{"formula": "RbSe2Tb", "sg": "R-3m", "xc": "rVV10", "mean atomic volume [Å³/atom]": 31, "measured": "volume 30.37 Å³/atom (153 K, diffraction)"}
{"formula": "B2O10Pb4S", "sg": "P21/c", "case": "geometry optimized with r2SCAN", "xc": "CAM-B3LYP", "theoretical lowest direct bandgap [eV]": 7.32, "measured": "band gap 4.03 eV (monoclinic)"}
{"formula": "NiSO4", "sg": "Cmcm", "xc": "r2SCAN meta-GGA", "cohesive energy E_coh [eV atom⁻¹]": 4.57}
{"formula": "olivine-type cadmium orthogermanate", "case": "geometry optimized with r2SCAN", "xc": "B3LYP", "theoretical bandgap energy [eV]": 3.1, "measured": "band gap 3.15 eV (powder, photoelectrolysis spectra)"}
{"formula": "CaZn2", "sg": "Imma", "xc": "LAK", "isotropic shear modulus [GPa]": 25.4, "isotropic Young's modulus [GPa]": 64.6, "isotropic Poisson ratio ν": 0.273, "elastic modulus C11 [GPa]": 113, "elastic modulus C12 [GPa]": 13.6, "elastic modulus C13 [GPa]": 32.8}
{"formula": "wolframite-type magnesium molybdate", "xc": "DFT-LDA", "mean atomic volume [Å³/atom]": 10, "measured": "MgMoO4 (C2/m): volume 13.23 Å³/atom (293 K, diffraction)"}
{"formula": "melilite-type CdGe2OS6Sr2", "xc": "AM05", "unit-cell edge length a [Å]": 9.643, "lattice constant c [Å]": 6.195, "measured": "a = 9.592 Å (tetragonal)"}
{"formula": "antifluorite K2O", "sg": "Fm-3m", "xc": "HSEsol", "theoretical lowest direct bandgap [eV]": 3.79}
{"formula": "bcc wolfram", "xc": "r2SCAN0", "mean atomic volume [Å³/atom]": 16, "measured": "volume 15.85 Å³/atom (298 K, diffraction)"}
{"formula": "Tl2CeP2S7", "sg": "P21/c", "xc": "vdW-DF-cx", "spin magnetic moment μS on the cerium atom [μB]": 0.94}
{"formula": "EuMnO3", "sg": "Pnma", "xc": "PBE+U", "spin magnetic moment μS on the europium atom [μB]": 6.16, "spin magnetic moment μS on the manganese atom [μB]": 3.43}
{"formula": "wurtzite zinc monoxide", "sg": "P63mc", "xc": "MS2", "speed of sound for longitudinal waves [km/s]": 6.02, "transverse acoustic velocity [km/s]": 2.70, "ΘD [K]": 397, "measured": "longitudinal speed of sound 6350 m/s, transverse speed of sound 2.73 km/s (303 K), Debye temperature 419 K (298 K, from elastic constants, sound velocities)"}
{"formula": "BeAl2O4", "sg": "Pnma", "xc": "AM05", "isotropic shear modulus [GPa]": 152, "isotropic Young's modulus [GPa]": 371, "isotropic Poisson ratio ν": 0.221, "elastic modulus C11 [GPa]": 415, "elastic modulus C12 [GPa]": 119, "elastic modulus C13 [GPa]": 105, "measured": "shear modulus 160 GPa (single crystal, aggregate average of measured single-crystal elastic constants), Young's modulus 446 GPa, Poisson's ratio 0.3"}
{"formula": "full-Heusler GeRu2Ti", "xc": "r2SCAN meta-GGA", "ΔHf [eV atom⁻¹]": -0.8}
{"formula": "potassium metatantalate", "sg": "Pm-3m", "xc": "SCAN", "mean atomic volume [Å³/atom]": 13, "measured": "volume 12.69 Å³/atom (298 K, diffraction)"}
{"formula": "rock salt thulium(II) telluride", "case": "4f electrons treated as valence", "xc": "DFT (PBE)", "unit-cell edge length a [Å]": 6.289, "measured": "a = 6.353 Å"}